Calculated properties

chalcostibite CuSbS2 in Pnma (at 6 GPa) was studied in BEEF-vdW, where its volume equals 19.8 Å³ per atom. When CuSbS2 (Pnma) at ambient pressure is measured, the volume is 20.69 Å³/atom (diffraction). LiRh2Al in Fm-3m was studied in PET-OMat-S (machine-learned potential), where its volume equals 13.0 Å³ per atom. Hf4NbVC6 in C2/m was studied in HSE06, where its volume equals 11.6 Å³ per atom. Sc2Se in #139 was studied in PET-OMAD-S (machine-learned potential), where its volume equals 18.8 Å³ per atom. Within MACE-MPA-0 (machine-learned potential), VAu4 in #139 (+1.5% biaxial strain parallel to (001)) is found to have a volume of 17.3 Å³ per atom. V10CrMo in #12 was studied in r²SCAN, where its volume equals 13.3 Å³ per atom. KNa4Cl5 in #166 was studied in r²SCAN, where its volume equals 23.7 Å³ per atom. Pt2CuAl in P4/mmm was studied in r²SCAN, where its volume equals 13.8 Å³ per atom.